Calculated properties

At the PBEsol level, ScIn₂GaO₆ in No. 146 shows a C33 of 239.8 GPa, a C44 of 67.76 GPa, a Hill-averaged Poisson ratio of 0.328, a longitudinal wave velocity of the polycrystalline aggregate of 6.620 km s⁻¹, a transverse sound velocity v_t of the polycrystalline aggregate of 3.350 km s⁻¹ and a θ_D^el of 492.5 K.

According to r2SCAN, SnSi2 in P3m1 has a C33 of 156.5 GPa, a C44 of 43.39 GPa, a Hill-averaged Poisson ratio of 0.225, an estimated Vickers hardness (empirical correlation) of 7.310 GPa, a longitudinal wave velocity of the polycrystalline aggregate of 5.899 km s⁻¹ and a transverse sound velocity v_t of the polycrystalline aggregate of 3.515 km s⁻¹.

According to GFN1-xTB (tight binding), SnSi₁₁ in No. 146 (with the lattice vectors of GeSi₁₁) has a C33 of 178.8 GPa and a C44 of 32.31 GPa.

At the PBE level, YAlN₂ in No. 123 (pressurized to 3 GPa) shows a C33 of 359.4 GPa and a C44 of 146.5 GPa.

According to PBE, α-cristobalite SiO₂ has a C33 of 44.48 GPa and a C44 of 72.40 GPa. Experimentally, it has a C33 of 42.4 GPa (single crystal, Brillouin scattering) and a C44 of 67.2 GPa (single crystal, Brillouin scattering).

At the PBEsol level, rhombohedral GeSe shows a C33 of 58.84 GPa, a C44 of 44.20 GPa, a Hill-averaged Poisson ratio of 0.217, a longitudinal wave velocity of the polycrystalline aggregate of 4.109 km s⁻¹, a transverse sound velocity v_t of the polycrystalline aggregate of 2.471 km s⁻¹ and a θ_D^el of 290.9 K.

According to PBEsol, Hg₂STe in No. 160 (with the lattice vectors of Cd₂STe) has a C33 of 84.83 GPa, a C44 of 9.78 GPa, a Hill-averaged Poisson ratio of 0.395, a longitudinal wave velocity of the polycrystalline aggregate of 2.960 km s⁻¹, a transverse sound velocity v_t of the polycrystalline aggregate of 1.235 km s⁻¹ and a θ_D^el of 135.0 K.

According to r2SCAN+D3(BJ)-ATM, GeSSe in No. 156 has a C33 of 28.08 GPa, a C44 of 8.62 GPa and a Hill-averaged Poisson ratio of 0.241.

According to PBEsol, ThSbTe in No. 129 has a C33 of 124.4 GPa, a C44 of 35.20 GPa, a Hill-averaged Poisson ratio of 0.306, a longitudinal wave velocity of the polycrystalline aggregate of 3.675 km s⁻¹, a transverse sound velocity v_t of the polycrystalline aggregate of 1.941 km s⁻¹ and a θ_D^el of 210.6 K.

At the PBE level, wurtzite CdSe in P63mc shows a C33 of 74.63 GPa, a C44 of 12.65 GPa, a Hill-averaged Poisson ratio of 0.353, a longitudinal wave velocity of the polycrystalline aggregate of 3.499 km s⁻¹, a transverse sound velocity v_t of the polycrystalline aggregate of 1.667 km s⁻¹ and a θ_D^el of 179.5 K. When CdSe (P63mc) is measured, the C33 is 83.55 GPa (hexagonal, single crystal, 298 K), the C44 is 13 GPa, the Poisson's ratio is 0.37, the longitudinal speed of sound is 3.63 km/s, the transverse speed of sound is 1.54 km/s (300 K) and the Debye temperature is 181 K.

At the PBEsol level, chalcopyrite AgGaS₂ in No. 122 shows a C33 of 85.49 GPa, a C44 of 26.94 GPa, a Hill-averaged Poisson ratio of 0.363, a longitudinal wave velocity of the polycrystalline aggregate of 4.606 km s⁻¹, a transverse sound velocity v_t of the polycrystalline aggregate of 2.137 km s⁻¹ and a θ_D^el of 260.0 K. Experiment gives it a C33 of 75.8 GPa (tetragonal, single crystal, 298 K), a C44 of 24.1 GPa (chalcopyrite, Brillouin scattering), a Poisson's ratio of 0.37 and a Debye temperature of 255 K (T -> 0 K).

According to PBE, ZrSnTe in No. 129 has a C33 of 163.9 GPa, a C44 of 52.00 GPa, a Hill-averaged Poisson ratio of 0.235, a longitudinal wave velocity of the polycrystalline aggregate of 4.517 km s⁻¹, a transverse sound velocity v_t of the polycrystalline aggregate of 2.657 km s⁻¹ and a θ_D^el of 301.1 K.

At the PBEsol level, WRh in No. 187 (remark: doubtful) shows a C33 of 574.6 GPa.

At the PBE+D3(BJ) level, TiS₂ in No. 164 (with the lattice vectors of SnS₂) shows a C33 of 5.05 GPa, a C44 of 7.89 GPa and a Hill-averaged Poisson ratio of -0.025.

At the PBEsol level, CdZnS2 in P3m1 shows a C33 of 127.5 GPa, a C44 of 19.06 GPa, a Hill-averaged Poisson ratio of 0.347, a longitudinal wave velocity of the polycrystalline aggregate of 4.630 km s⁻¹, a transverse sound velocity v_t of the polycrystalline aggregate of 2.242 km s⁻¹ and a θ_D^el of 267.8 K.

According to PBEsol, GaBP₂ in No. 160 has a C33 of 281.8 GPa, a C44 of 73.50 GPa, a Hill-averaged Poisson ratio of 0.208, an estimated Vickers hardness (empirical correlation) of 12.18 GPa, a longitudinal wave velocity of the polycrystalline aggregate of 7.603 km s⁻¹ and a transverse sound velocity v_t of the polycrystalline aggregate of 4.616 km s⁻¹.

At the PBEsol level, wurtzite ZnTe shows a C33 of 100.8 GPa, a C44 of 19.50 GPa, a Hill-averaged Poisson ratio of 0.296, a longitudinal wave velocity of the polycrystalline aggregate of 3.784 km s⁻¹, a transverse sound velocity v_t of the polycrystalline aggregate of 2.037 km s⁻¹ and a θ_D^el of 223.0 K. Experiment gives ZnTe (F-43m) a Poisson's ratio of 0.3, a longitudinal speed of sound of 3.8 km/s (298 K) and a Debye temperature of 219.3 K (calorimetric, extrapolated to 0 K).

According to GFN1-xTB (tight binding), NbW₂MoS₈ in No. 187 has a C33 of 88.13 GPa and a C44 of 7.19 GPa.

According to LDA, NaBiO3 in R3c has a C33 of 140.8 GPa, a C44 of 61.68 GPa, a Hill-averaged Poisson ratio of 0.277, a longitudinal wave velocity of the polycrystalline aggregate of 4.965 km s⁻¹, a transverse sound velocity v_t of the polycrystalline aggregate of 2.756 km s⁻¹ and a θ_D^el of 387.2 K.

At the r2SCAN level, NaMgSb in P4/nmm (on the lattice of NaMgBi) shows a C33 of 44.11 GPa, a C44 of 13.06 GPa, a Hill-averaged Poisson ratio of 0.229, a longitudinal wave velocity of the polycrystalline aggregate of 3.690 km s⁻¹, a transverse sound velocity v_t of the polycrystalline aggregate of 2.188 km s⁻¹ and a θ_D^el of 235.1 K.

According to PBEsol, YSc2InN4 in I4/mmm has a C33 of 339.8 GPa, a C44 of 126.2 GPa, a Hill-averaged Poisson ratio of 0.235, a longitudinal wave velocity of the polycrystalline aggregate of 7.752 km s⁻¹, a transverse sound velocity v_t of the polycrystalline aggregate of 4.562 km s⁻¹ and a θ_D^el of 650.7 K.

At the PBEsol level, Cd₄HgTe₅ in No. 160 shows a C33 of 69.09 GPa, a C44 of 12.53 GPa, a Hill-averaged Poisson ratio of 0.347, a longitudinal wave velocity of the polycrystalline aggregate of 3.173 km s⁻¹, a transverse sound velocity v_t of the polycrystalline aggregate of 1.537 km s⁻¹ and a θ_D^el of 157.2 K.

At the PBEsol level, Zr₂AlN MAX phase shows a C33 of 254.2 GPa and a C44 of 114.3 GPa.

At the PBE level, WC-type VN shows a C33 of 892.0 GPa, a C44 of 267.9 GPa, a Hill-averaged Poisson ratio of 0.190, a longitudinal wave velocity of the polycrystalline aggregate of 10.41 km s⁻¹, a transverse sound velocity v_t of the polycrystalline aggregate of 6.439 km s⁻¹ and a θ_D^el of 1032 K. Experiment gives VN (Fm-3m) a Poisson's ratio of 0.256 (film, VRH average of measured elastic constants) and a Debye temperature of 420 K (calorimetric).